DFT results

2H-NbS<sub>2</sub> [P6<sub>3</sub>/mmc] (starting from the 2H polytype with trigonal prismatic coordination) was studied in HSE06+D3(BJ), where its compression modulus equals 66 GPa. In experiments on NbS2 (3-layer polytype, R3m), the bulk modulus is 57 GPa (powder X-ray diffraction in a diamond anvil cell to 14 GPa).